{"formula": "rhombohedral S", "sg": "R-3", "xc": "rev-vdW-DF2", "V/N [A^3/atom]": 23, "experiment": "volume 23.56 Å³/atom (183 K, diffraction)"}
{"formula": "stephanite (Ag5SbS4)", "xc": "LDA", "remark": "it relaxed far from the starting structure", "formation energy per atom [eV atom⁻¹]": -0.1}
{"formula": "rutile-type NiF2", "xc": "r2SCAN+U", "remark": "in its own antiferromagnetic order", "magnetic moment per atom [μ_B/atom]": 0.0}
{"formula": "Al2Mo3O12", "sg": "P21/c", "xc": "LDA", "static εr": 7}
{"formula": "KV2O4(IO3)3", "sg": "Ima2, #46", "xc": "r2SCAN+rVV10, corrected for spin-orbit coupling", "formation energy per atom [eV atom⁻¹]": -1.3}
{"formula": "RhAs3", "sg": "Im-3", "xc": "RPBE", "modulus of elasticity in shear (isotropic) [GPa]": 70.2, "polycrystalline elastic modulus E [GPa]": 173, "ν (polycrystalline)": 0.234, "elastic stiffness constant C11 [GPa]": 208, "elastic stiffness constant C12 [GPa]": 58.7, "elastic stiffness constant C13 [GPa]": 58.7}
{"formula": "chalcopyrite CuFeS2", "xc": "optB88-vdW", "a-axis length [Å]": 5.267, "unit-cell parameter c [Å]": 10.357, "experiment": "a = 5.29, c = 10.422 Å (chalcopyrite, tetragonal, 300 K, powder neutron diffraction)"}
{"formula": "B1 RbCl", "xc": "revTPSS", "bulk modulus [GPa]": 14, "experiment": "bulk modulus 16 GPa (polycrystal, 298 K)"}
{"formula": "Na2CdGe2S6", "sg": "Cc", "xc": "GGA-PBEsol", "V/N [A^3/atom]": 24, "experiment": "volume 23.93 Å³/atom (293 K, diffraction)"}
{"formula": "half-Heusler ZrCoSb", "xc": "HSE06+D3", "T_Debye [K]": 438, "experiment": "Debye temperature 399 K (from elastic constants, from measured speeds of sound)"}
{"formula": "RbSn2Br5", "sg": "I4/mcm", "case": "on the r2SCAN+rVV10 structure", "xc": "r2SCAN0", "calculated band gap Eg [eV]": 3.9, "experiment": "optical gap 3.2 eV (powder, optical spectroscopy)"}
{"formula": "CsMnBr3", "sg": "P63/mmc, #194", "xc": "revPBE, Reuss's bound, as under hydrostatic pressure", "bulk modulus [GPa]": 8}